Q: What does rSCAN give for CsICl$_6$ (space group R$\bar{3}$, no. 148)?
A: The volume is 31.2 Å³/atom.

Task: estimate the MACE-MPA-0 (machine-learned potential) result for Ti$_3$IrCo$_2$ (space group P$\bar{3}$m1, no. 164) (+2% strain applied along the [1$\bar{1}$00] axis).
Answer: volume 14.0 Å³/atom

Task: estimate the MACE-MPA-0 (machine-learned potential) result for RuPt$_2$AgRh$_4$ (space group R$\bar{3}$m, no. 166).
Answer: volume 15.5 Å³/atom

Task: estimate the LDA result for Mo$_2$STe$_3$ (space group P3m1, no. 156) (under biaxial strain of +2% in the (0001) plane).
Answer: volume 23.0 Å³/atom

Task: estimate the rev-vdW-DF2 result for Sn$_3$S$_2$Se$_4$ (space group P3m1, no. 156).
Answer: volume 25.2 Å³/atom

Q: What does PBEsol give for YLuCu$_2$In$_4$ (space group Amm2, no. 38)?
A: The volume is 20.5 Å³/atom.

In the lab, Zn2SiO4 (Imma) shows a volume of 9.90 Å³/atom (diffraction).
Task: estimate the HSE06 result for Zn$_2$SiO$_4$-V (space group Imma, no. 74).
Answer: volume 10.0 Å³/atom

Q: What does r²SCAN give for Cu$_4$Zn$_2$SiGeSe$_4$Te$_4$ (space group Amm2, no. 38)?
A: The volume is 24.1 Å³/atom.

Q: What does optB88-vdW give for Cs3RhF6 (space group R-3)?
A: The volume is 21.2 Å³/atom.

When unstrained GeS2 (I-42d) is measured, the volume is 22.88 Å³/atom (diffraction).
Q: What does r2SCAN+D3(BJ) give for GeS$_2$ (space group P4$_2$/nmc, no. 137) (+1% strain applied along the [001] axis)?
A: The volume is 22.4 Å³/atom.

Q: What does optB88-vdW give for InSeBr (space group P3m1, no. 156)?
A: The volume is 28.9 Å³/atom.

Q: What does PBEsol give for Ti$_2$Al$_3$Ir$_3$ (space group R$\bar{3}$m, no. 166)?
A: The volume is 14.6 Å³/atom.